DFT results

(11-20)-oriented rhombohedral Pb5S4Se surface in R-3m, 8.6 Å slab by r2SCAN => valence band maximum below the vacuum level 4.86 eV
MoPb2 in P6422, (0001) surface, 10.1 Å film by PBEsol => surface energy 0.16 J/m²
(110)-oriented orthorhombic CoPd2Ni surface in Pmm2, 4.3 Å slab by SevenNet-l3i5 (machine-learned potential) => surface energy 1.32 J/m²
rhombohedral InAl4P3As2 in R3m, neutral Al-on-P antisite (Al_P) (next to 3 Al and 1 In), 40-site supercell by AM05 => calculated energy gap between occupied and unoccupied states 0.000 eV
orthorhombic KNaMn2Fe2As4 in Cmm2 by PBE (remark: doubtful: it includes the strain energy of another functional's geometry) => enthalpy of formation -0.21 eV atom⁻¹
trigonal K2NaCl3 in P-3m1, Se dopant on a Cl site (Se_Cl) (next to 6 K), +1.5% biaxial strain in the (0001) plane (cubic {111}), 16.7% Se substitution by PBEsol+D3(BJ) => total magnetic moment per cell 1 Bohr magnetons, largest atomic spin magnetic moment 0.952 Bohr magnetons
InAlN2 in P3m1, (11-20) surface, 5.0 Å film by PBE => valence band maximum below the vacuum level 5.12 eV
(100)-oriented alpha-cristobalite silicon(IV) oxide surface in P41212, 7.6 Å slab by HSE06 => calculated minimum direct energy gap 7.584 eV; vs expt.: bulk SiO2 (P42/mnm): optical gap 8.75 eV (single crystal, 290 K, optical absorption threshold)
orthorhombic SnO (tin(II) oxide) in Pmn21, isolated sheet, 3 ML by PBE+D3(BJ) => cleavage energy Ecl 0.42 J/m²
rhombohedral Pt2STe in R3m, isolated sheet, 2 ML by LDA (remark: doubtful) => E_vac − EF 4.77 eV
trigonal Ge2Si in P3m1, Sb dopant on a Si site (Sb_Si) (site 3 of 4), 1 of 12 replaced by PBEsol => calculated max. energy gap near EF 0.324 eV, calculated energy gap between occupied and unoccupied states 0.000 eV
(0001)-oriented beta-tritin tetranitride surface in P63/m, 3.5 Å slab by PBE+D3 (remark: doubtful: it includes the strain energy of another functional's geometry) => surface energy 0.94 J/m²